Calculated properties

SCAN+rVV10 run on magnesium pyrovanadate (C2/m, #12) finished: formation energy from the elements = -2.87 eV per atom [experiment: Mg2V2O7 (phase not stated): formation enthalpy = -2834.5 kJ/mol (298 K)]
PET-MAD-S 1.6 (machine-learned potential) run on zinc-blende magnesium telluride finished: atomic volume = 33.7 Å3/atom [experiment: MgTe (P63mc): volume = 32.42 Å³/atom (diffraction)]
PBEsol run on Al₇NP₆ (I4̄m2, #119) finished: lowest zone-centre optic mode frequency (negative when imaginary) = 77.41 cm⁻¹, ε∞ (isotropic average) = 8.503, polarization-averaged long-wavelength refractive index = 2.916
r2SCAN+rVV10 run on O1-NiO2 (P-3m1), -0.75% uniaxial strain along [1-100] finished: computed electronic band gap = 1.18 eV
PET-OMAD-S (machine-learned potential) run on ordered PbSe₀.₅Te₀.₂₅S₀.₂₅ (Cm, #8) finished: atomic volume = 28.9 Å3/atom
HSE06 run on SrMg₂Ti₂O₇ (Imm2, #44), at 12 GPa finished: computed minimum direct band gap = 4.281 eV
PBEsol run on SnP3 (R-3m) finished: lattice constant a = 7.369 Å, c = 10.35 Å, theoretical density = 4.332 g/cm3, avg. NN distance rNN = 2.339 Å [experiment: a = 7.378, c = 10.512 Å (SnP3 type, hexagonal axes), density = 4.1 g/cm³ (273 K)]
MACE-MPA-0 (machine-learned potential) run on Y3O4Br (P4/mmm) finished: atomic volume = 17.6 Å3/atom